Calculated properties

- MoSe2Te2W [P-6m2, no. 187]: LDA calculated bandgap energy 0.6 eV
- lanthanum yttrium aluminum sulfide LaYAl2S6 [R32, no. 155], under biaxial strain of +2.4% in the (0001) plane, other dimensions fixed: HSE06@PBE calculated bandgap energy 2.3 eV
- sodium niobium selenide NaNbSe2 [P63/mmc, no. 194], under biaxial strain of -1.2% in the (0001) plane: PBE0@PBE calculated bandgap energy 1.5 eV
- Cs2FH [R-3m, no. 166], under uniaxial strain of +1.2% in the [0001] direction: HSE06@PBE calculated bandgap energy 4.2 eV
- Ti3Co2NiSi3 [Amm2], +1.5% biaxial strain in the (001) plane: r2SCAN calculated bandgap energy 0.0 eV
- Mn-Fe-Co compound MnFe2Co [C2/m, no. 12], under uniaxial strain of -1.2% in the [100] direction: PBE calculated bandgap energy 0.0 eV
- HNaO6P2 [R32, no. 155]: HSE06@PBE calculated bandgap energy 3.7 eV
- O4SiZr [I-4m2, no. 119]: PBE0@PBE calculated bandgap energy 6.0 eV [lab value: O4SiZr (I41/amd): band gap 7.1 eV (estimate from synchrotron-excited luminescence spectra)]
- barium hafnium tin oxide Ba3HfSn2O9 [P4/mmm, no. 123]: WC calculated bandgap energy 1.5 eV
- Sc2Ge2Se5 [P-3m1]: PBE0 calculated bandgap energy 1.9 eV
- tungsten molybdenum silicide W2MoSi6 [C222, no. 21]: HSE06 calculated bandgap energy 0.4 eV
- Zn-In-Al compound ZnInAl [P4mm, no. 99]: LDA calculated bandgap energy 0.0 eV
- Cd4S2SeTe [P3m1, no. 156], P3m1 ordering, 40% unlike pairs: WC calculated bandgap energy 0.0 eV
- CsCl-type CsI: PBE calculated bandgap energy 3.7 eV [lab value: band gap 6.2 eV]
- yttrium scandium indium nitride YScIn2N4 [P2/m, no. 10], under uniaxial strain of -0.5% in the [100] direction: PBE calculated bandgap energy 1.8 eV
- titanium hafnium silicide TiHfSi2 [Pmmm, no. 47]: PW91 calculated bandgap energy 0.0 eV